First-principles data

According to r²SCAN, GaAl3N4 [C2/m] (-1.5% biaxial strain in the (001) plane) has an average volume per atom of 8.3 A^3/atom.

At the r²SCAN level, Hf1 Y1 Zn2 [P4/mmm, No. 123] shows an a-axis length of 3.393 Å, a c of 6.908 Å, a mass density of 8.312 g/cm³ and an avg. NN distance rNN of 2.903 Å.

According to vdW-DF, F6 In1 Nb1 [Fm-3m, No. 225] has a formation energy of -3.08 eV per atom.

At the TASK level, Ca1 H6 Mg2 [P4/mmm, No. 123] (+2.4% equibiaxial strain in (110), other strain components zero) shows a theoretical energy band gap of 4.22 eV.

According to PBEsol, Ni1 Rh5 [P4/mmm, No. 123] has an incompressibility of 284 GPa.

At the r2SCAN+D3(BJ) level, Ba1 O6 Sr1 Zr2 [R3, No. 146] shows a formation energy of -3.54 eV per atom.

At the r²SCAN level, Au1 I2 Na3 [I4/mmm, No. 139] shows a softest optical mode frequency at q = 0 (negative if unstable) of 22.64 1/cm, a mean clamped-ion dielectric constant of 3.844, a zero-frequency electronic refractive index (directional average) of 1.961 and a birefringence Δn (ne − no) of -0.029.

According to PBEsol, Mo4 Rh1 Ru1 W2 [Pmmm, No. 47] has an incompressibility of 299 GPa.

At the PBEsol level, Mn3 Sn2 Ti6 Tl1 [Cmmm, No. 65] shows a mean density of states in a window of roughly ±0.4 eV centred on EF of 0.819 states/eV per atom, a Hill shear modulus of 41.05 GPa, an E_Hill of 111.2 GPa, a Voigt-Reuss-Hill Poisson ratio ν_VRH of 0.354, an aggregate compressional wave velocity VP of 4.841 km s⁻¹ and a polycrystalline shear wave velocity of 2.300 km s⁻¹.

At the PET-OMAD-S (machine-learned potential) level, MnP-type NiSi [Pnma] (-3% uniaxial strain along [001]) shows an average volume per atom of 11.7 A^3/atom. Experimentally, unstrained NiSi (Pnma) has a volume of 12.15 Å³/atom (diffraction).

At the LDA level, Hf1 N1 Sb1 Zr1 [P-6m2, No. 187] shows a mean density of states in a window of roughly ±0.2 eV centred on EF of 0.415 states/eV per atom.

According to LDA, chalcopyrite ZnSnAs₂ [I-42d, No. 122] (biaxial ε∥ = +0.5%, (001) plane) has an average volume per atom of 24.4 A^3/atom. Experiment gives unstrained ZnSnAs2 (I-42d) a volume of 25.04 Å³/atom (diffraction).

According to r²SCAN, Ag1 Cu1 F6 [P312, No. 149] (under +3.6% shear between [11-20] and [1-100]) has a softest optical mode frequency at q = 0 (negative if unstable) of 135.6 1/cm.

At the PBEsol level, Ge1 La1 P1 Rh2 [I4mm, No. 107] shows an average volume per atom of 17.1 A^3/atom.

According to r2SCAN+rVV10, Cu1 O3 Si1 [Pmma, No. 51] (remark: not the ground state) has a largest single-site spin moment (m_max) of 0.695 Bohr magnetons.

At the optB88-vdW level, Bi2Te3-type In₂Te₃ (+1.5% strain applied along the [11-20] axis) shows a theoretical energy band gap of 0.00 eV. Experimentally, unstrained In2Te3 (α, F-43m) has a band gap of 1.1 eV (298 K).